{"compound": "Ag3SbS4", "space_group": "I-42m", "system": "(112) surface", "method": "r²SCAN+rVV10", "surface formation energy [J m-2]": 0.47}
{"compound": "B7Se3", "space_group": "C2/m", "method": "HSE06", "calculated smallest direct band-gap energy Eg,dir [eV]": 0.61, "calculated SOC-corrected band gap [eV]": 0.50}
{"compound": "Ti₃Mn₃GeSi₂", "space_group": "P6̄, #174", "method": "r²SCAN", "elastic shear modulus [GPa]": 86, "Young's modulus E [GPa]": 208}
{"compound": "PdGaS₃", "space_group": "Pnnm, #58", "method": "r²SCAN+rVV10", "volume [Å^3/atom]": 21.2}
{"compound": "ZnSeF6", "space_group": "Pnma", "method": "r²SCAN+rVV10", "total magnetic moment per atom [μB per atom]": 0.00}
{"compound": "Nb₂ReCoB₃", "space_group": "Cmcm, #63", "system": "(130) facet", "method": "r²SCAN", "surface formation energy [J m-2]": 2.84}
{"compound": "NbNF₂", "space_group": "Pnma, #62", "method": "r²SCAN+rVV10", "total magnetic moment per atom [μB per atom]": 0.00}
{"compound": "Sr₃SnS₅", "space_group": "Pbcn, #60", "system": "no spin", "method": "r²SCAN", "calculated density [g/cc]": 3.72, "E_coh [eV/atom]": 4.35}
{"compound": "Fe₃Ni₂Cu₃", "space_group": "P4mm, #99", "system": "double counting: fixed, bands: pbesol, kelvin: 600", "method": "PBEsol+DMFT at 600 K with a fixed double counting", "magnetic-ion share of the DMFT DOS at the gap edge where that share is smaller (0 if gapless or if a wide band sets the gap) [%]": 0.00, "mean long-time local moment on iron in dynamical mean-field theory [μ_B]": 2.31}
{"compound": "chalcopyrite beryllium silicon nitride", "method": "r²SCAN", "volume [Å^3/atom]": 8.3, "lab value": "BeSiN2 (Pna21): volume 8.36 Å³/atom (diffraction)"}
{"compound": "Ti₆Fe₇Zn₅", "space_group": "P3̄m1, #164", "method": "r²SCAN", "volume [Å^3/atom]": 13.9}
{"compound": "FeTh₂N₄", "space_group": "I4/mmm, #139", "method": "PBEsol", "remark": "the magnetic order is undecided", "maximum local magnetic moment [μ_B]": 1.48, "spontaneous magnetization [T]": 0.28, "unsigned degree of spin polarisation at EF [%]": 18, "energy gain of the FM state over the most stable alternative spin configuration [meV per magnetic atom]": 0.0}
{"compound": "CrVTe₄", "space_group": "P2₁/c, #14", "method": "r²SCAN+rVV10", "remark": "the magnetic order is undecided", "total magnetic moment per atom [μB per atom]": 0.87}
{"compound": "NbV₇O₈", "space_group": "C2/m, #12", "method": "r²SCAN+U", "volume [Å^3/atom]": 10.2}
{"compound": "SnV₂O₅", "space_group": "C2/c, #15", "method": "r²SCAN+U+rVV10", "formation enthalpy [eV/atom]": -2.30}
{"compound": "nickel ferrite", "space_group": "Ima2, #46", "method": "HSE06", "calculated smallest direct band-gap energy Eg,dir [eV]": 2.82, "calculated density [g/cc]": 5.32, "lab value": "NiFe2O4 (inverse spinel, Fd-3m): density 5.26 g/cm³"}